Simulation summary

r2SCAN run on CuMnN in P4/nmm, under an applied pressure of 12 GPa (remark: without LO-TO splitting) finished: top optical phonon = 583 cm-1
HSE06 run on marcasite FeS₂ in Pnnm, under an applied pressure of 2 GPa finished: theoretical band gap = 2.18 eV
LDA (VWN) run on F₆LiMoRb₂ in Fm3̄m finished: largest spin moment on one atom = 1.903 μB
PBEsol run on NiAs-type AlAs (remark: without LO-TO splitting) finished: top optical phonon = 387 cm-1; vs lab value: AlAs (zinc blende, F-43m): highest zone-centre phonon 363 cm⁻¹ (Raman)
PBEsol run on Ge₃Si₅ in R3m, using the Sn₃Si₅ cell parameters (remark: without LO-TO splitting) finished: top optical phonon = 396 cm-1
HISS run on BiCuO₄ in Cmmm, biaxial ε∥ = -1%, (001) plane (remark: doubtful: it relaxed to a cell whose proportions differ from the given one's by over 8%) finished: lowest optical phonon at the zone centre (negative if imaginary) = -439.9 cm⁻¹
PBEsol run on Cs2Al2N2S in C2/m finished: shear modulus (Hill average) = 22.27 GPa, Young's modulus (Hill average) = 56.93 GPa, Poisson's ratio (Hill average) = 0.278, longitudinal speed of sound in a polycrystal = 4.038 km/s, transverse speed of sound in a polycrystal = 2.239 km/s
N12 run on Al₂Mg₂MnRu in Cmmm finished: net moment = 0.40 μB/atom
HISS run on Mg₅Se₂Te₃ in I4̄m2 finished: lowest optical phonon at the zone centre (negative if imaginary) = 42.97 cm⁻¹
MACE-MPA-0 (machine-learned potential) run on K₃O₉SbTa₂ in P3̄m1 finished: shear modulus (Hill average) = 111.9 GPa, Young's modulus (Hill average) = 273.2 GPa, elastic constant C11 = 305.1 GPa, elastic constant C12 = 82.72 GPa, elastic constant C13 = 99.33 GPa, elastic constant C33 = 292.4 GPa
OFR2 run on Ba3SrAg4S6 in Cm finished: volume = 24.3 Å³/atom
PBEsol run on NbSe₆Sn₃Ta₂ in P6̄2m finished: volume = 22.9 Å³/atom
HSEsol run on Ge₇Si₃ in R3m, biaxial ε∥ = +2.4%, (112̄0) plane finished: volume = 22.3 Å³/atom
mBEEF run on AsB₄N₂P in R3m (remark: doubtful: it includes the strain energy of another functional's geometry) finished: energy of formation = -0.17 eV/atom
PBEsol run on Hg3Se2Te in Pmm2 finished: bulk modulus = 48 GPa
HSE06 run on Rb2CrF5 in P4/mmm, +4.5% biaxial strain in the (001) plane, other dimensions held finished: mean distance to the nearest neighbour = 2.199 Å, shortest distance from F to its first shell of neighbours = 1.902 Å, longest distance from F to its first shell of neighbours = 1.943 Å
DSH run on H2Sn2SOI2 in Cm finished: theoretical smallest direct gap = 3.002 eV
PET-OMAD-S (machine-learned potential) run on Nb3AlCN in P-3m1 (remark: without LO-TO splitting) finished: top optical phonon = 628 cm-1
r2SCAN+D3(BJ) run on Se₆SnTaTi in P3m1 finished: lowest optical phonon at the zone centre (negative if imaginary) = 19.40 cm⁻¹
PBEsol run on Ba2LiO2Br in R-3m (remark: doubtful) finished: hole mass (harmonic mean over directions) = 1.817 m_e
r2SCAN run on CSi₃ in P3̄m1, +3% uniaxial deformation along [112̄0] finished: lattice constant a = 3.409 Å, lattice constant c = 11.69 Å, density = 2.668 g/cm³, mean distance to the nearest neighbour = 2.023 Å, shortest distance from C to its first shell of neighbours = 1.915 Å, longest distance from C to its first shell of neighbours = 2.078 Å
rev-vdW-DF2 run on BaCaSr₂Te₄ in P2/m, biaxial ε∥ = +0.5%, (100) plane finished: volume = 37.6 Å³/atom
optB88-vdW run on Ir4Cu3 in R3 finished: volume = 13.6 Å³/atom
HSE06 run on MoS₃ in Imma, biaxial ε∥ = -1%, (001) plane finished: volume = 18.8 Å³/atom
r2SCAN run on Bi₂Ru₃Ti₂ in R3m finished: mean electron mass = 0.79 m_e
PBEsol+SOC run on Ag₂SrY in P4/mmm (remark: doubtful: the average over energy may be far from the value at the Fermi level itself, and can even change the other way) finished: density of states within about 0.2 eV of the Fermi level = 0.795 states/eV per atom
MACE-MPA-0 (machine-learned potential) run on HgSSe₄Zn₄ in R3m, biaxial ε∥ = -1%, (101̄0) plane finished: lowest optical phonon at the zone centre (negative if imaginary) = 21.90 cm⁻¹
GW (G₀W₀@PBE) run on BiBrS in P2₁/m finished: theoretical smallest direct gap = 2.696 eV; vs lab value: BiBrS (Pnma): smallest direct gap 1.97 eV (nanostructure, diffuse reflectance)
GAM run on Al₃InP₄ in Cm finished: theoretical band gap = 2.05 eV
rVV10 run on GeSeTe in P2₁/m finished: lattice constant a = 6.144 Å, lattice constant b = 3.983 Å, lattice constant c = 7.222 Å, density = 5.388 g/cm³, mean distance to the nearest neighbour = 2.713 Å, mean distance from Ge to its 6 nearest neighbours = 2.924 Å; vs lab value: GeSeTe (β): density 5.2 g/cm³ (phase obtained by shock compression)
PBEsol run on AuCa₂In₃ in Cm finished: longitudinal speed of sound in a polycrystal = 3.570 km/s, transverse speed of sound in a polycrystal = 1.955 km/s, elastic Debye temperature = 222.6 K
optB86b-vdW run on Pt4Cu in I4/m finished: volume = 14.7 Å³/atom